Simulation summary

With DFT (LDA), we obtain for Mg$_2$CdZnO$_4$ (space group P4/mmm, no. 123) a mean atomic volume of 10.5 Å³/atom.
With PET-OMAD-S (machine-learned potential), we obtain for In$_2$Ga$_2$N$_3$Sb (space group Amm2, no. 38) a lowest zone-center optical phonon frequency (negative if imaginary) of 58.01 cm^-1.
With DFT (PBEsol), we obtain for LaMnRuSi$_2$ (space group I$\bar{4}$m2, no. 119) (-1.5% strain applied along the [100] axis) a mean atomic volume of 17.0 Å³/atom.
With DFT (PBEsol), we obtain for PbSrFeBiO6 (space group F-43m) (on the lattice of BaSrFeBiO6) (remark: doubtful) a density of states within about 0.2 eV of the Fermi energy of 0.162 states/eV per atom and a spin polarization near E$_F$ of -80.84 %.
With DFT (r2SCAN), we obtain for SnCrO$_2$F$_2$ (space group C2/c, no. 15) a total magnetic moment per atom of 0.00 μB/atom.
With DFT (LDA), we obtain for In$_4$GeO$_8$ (space group C2/m, no. 12) (remark: doubtful: it includes the strain energy of another functional's geometry) a ΔH$_f$ of -1.80 eV per atom.
With PBE+D3(BJ), we obtain for In$_2$SeS (space group P$\bar{6}$m2, no. 187) ((0001) in-plane biaxial strain of +1.6%) a lattice parameter a of 4.008 Å, a c-axis lattice parameter of 16.23 Å, a density ρ of 5.011 g/cm3, a mean nearest-neighbour distance of 2.606 Å, a minimum first-shell distance around In of 2.563 Å and a longest In–X distance (X = first-shell neighbor) of 2.795 Å.
With PBE+U, we obtain for Gd$_3$Ni$_{13}$C$_2$ (space group P6/mmm, no. 191) a ΔH$_f$ of -0.25 eV per atom.
Calculations on In$_2$Ga$_2$AlP$_5$ (space group R3m, no. 160) ((0001) in-plane biaxial strain of -2.4%) with GFN1-xTB (tight binding) yield a strain energy E$_s$ of 11.95 meV per atom and an average in-plane normal stress (+ tensile, − compressive) of -3.494 GPa.
Calculations on a sheet of TaReS4 with DFT (LDA) yield a mean nearest-neighbour distance of 2.384 Å, a z$_{max}$ − z$_{min}$ of the atomic positions of 3.176 Å, a lattice parameter a of 3.155 Å, a lattice parameter b of 5.461 Å and an average distance from the Ta site to its 6 nearest neighbors of 2.427 Å.
Calculations on Pd3PtAl3Ge (space group R3) (+1.6% biaxial strain in the (0001) plane) with DFT (PBE) yield a calculated band gap of 0.00 eV.
With DFT (PBEsol), we obtain for an ultrathin sheet of GeWTe$_3$ (fixed GeCrTe$_3$ cell) a mean nearest-neighbour distance of 2.567 Å, a z$_{max}$ − z$_{min}$ of the atomic positions of 3.519 Å and an average distance from the W site to its 6 nearest neighbors of 2.784 Å.
Calculations on TaSnS$_4$ (space group P$\bar{6}$m2, no. 187) with r2SCAN+rVV10 yield a density of states within about 0.2 eV of the Fermi energy of 0.472 states/eV per atom.
Calculations on RuCoPdSi$_6$ (space group Imm2, no. 44) with DFT (PBEsol) yield a calculated band gap of 0.00 eV.
Calculations on AlBNAs (space group Pmm2, no. 25) (external pressure of 12 GPa) with WC yield a density of states within about 0.2 eV of the Fermi energy of 0.180 states/eV per atom and an average Fermi velocity of 8.641 10⁵ m/s.
Calculations on Ga2AlN3 (space group P63mc) with DFT (r2SCAN) yield a total energy with respect to the P3m1 configuration with 33% unlike-atom pairs of 0.037 meV per atom.
With DFT (PBE), we obtain for InGa2Al3N6 (space group P3m1) (-2.4% biaxial strain in the (10-10) plane, other dimensions held) a static dielectric constant ε$_0$ of 9.6.
With PW91, we obtain for ZrOs (space group Pm$\bar{3}$m, no. 221) a density of states within about 0.2 eV of the Fermi energy of 0.203 states/eV per atom and an average Fermi velocity of 8.995 10⁵ m/s.
With DFT (r2SCAN), we obtain for CaGa$_2$ (space group P6$_3$/mmc, no. 194) (remark: without LO-TO splitting) a highest-frequency Γ mode without LO–TO splitting of 240 cm^-1.
Calculations on Sn$_2$GeC$_2$ (space group Imm2, no. 44) with PET-OMAD-S (machine-learned potential) yield a lowest zone-center optical phonon frequency (negative if imaginary) of -285.1 cm^-1.
Calculations on TiCoCuAg (space group P4mm, no. 99) with DFT (PBEsol) yield a c-axis resistivity–mean free path product of 17.69 10⁻¹⁶ Ω m².
When Bi2O2Se (I4/mmm) is measured, the volume is 18.49 Å³/atom (diffraction). With PET-OMAD-S (machine-learned potential), we obtain for Bi2O2Se (space group I4/mmm) a mean atomic volume of 18.2 Å³/atom.
With DFT (PBE), we obtain for In$_2$GaSb$_2$As (space group Imm2, no. 44) (remark: doubtful: it includes the strain energy of another functional's geometry) a ΔH$_f$ of -0.15 eV per atom.
With DFT (r2SCAN), we obtain for ZrAgZnC$_2$ (space group I$\bar{4}$m2, no. 119) a mean atomic volume of 18.9 Å³/atom.